Simulation summary

YMO [P6<sub>3</sub>cm], r2SCAN+U relaxed structure | r2SCAN0 | calculated bandgap energy: 3.68 eV [experiment: optical gap = 1.28 eV (hexagonal, single crystal, 298 K, absorption edge)]
spinel cadmium indate | BLYP | cell volume per atom: 14.9 Å3/atom [experiment: volume = 13.75 Å³/atom (diffraction)]
K2Mg(CO3)2 [R-3m] | PBE0 | calculated bandgap energy: 7.02 eV
D024 ZrPd<sub>3</sub> | PET-OMat (a learned potential that was trained on PBE), at its own relaxed structure and not DFT's | formation energy from the elements: -0.82 eV/atom [experiment: formation enthalpy = -337.6 kJ/mol (powder, direct synthesis calorimetry)]
cubic silver(I) phosphate | vdW-DF-cx | unit cell dimension a: 5.995 angstrom [experiment: a = 6.004 Å (diffraction structure determination)]
orthorhombic silver niobium oxide [Pbcm] | r2SCAN0 | cell volume per atom: 12.1 Å3/atom [experiment: volume = 12.15 Å³/atom (292 K, diffraction)]
sodium iodide [Fm-3m] | AM05 | second-order elastic constant C<sub>33</sub>: 28.2 GPa | second-order elastic constant C<sub>44</sub>: 6.7 GPa | second-order elastic constant C<sub>66</sub>: 6.7 GPa [experiment: C44 = 7.3 GPa (NaCl type, single crystal, 298 K)]
CdCl2-type CoCl2 [R-3m] | PBE | formation energy from the elements: -0.61 eV/atom [experiment: formation enthalpy = -325.5 kJ/mol, or -1.125 eV/atom (hexagonal, 298 K)]
ScCu2 [I4/mmm] | r2SCAN+D3 | formation energy from the elements: -0.24 eV/atom
L21 Co<sub>2</sub>TiSn | rev-vdW-DF2 | local spin moment on Co: 1.04 μB | local spin moment on Ti: 0.02 μB [experiment: ordered moment = 1.03 μB (for Co, Moment per Co)]
rock-salt potassium bromide | r2SCAN | high-frequency dielectric constant: 2.44 [experiment: electronic permittivity = 2.33 (NaCl structure, square of refractive index)]
Rb<sub>5</sub>Li<sub>6</sub>B<sub>11</sub>O<sub>22</sub> [C2] | r2SCAN | unit cell dimension a: 11.659 angstrom | lattice parameter b: 7.115 angstrom | unit-cell edge length c: 13.791 angstrom | angle between the a and c axes: 106.99 deg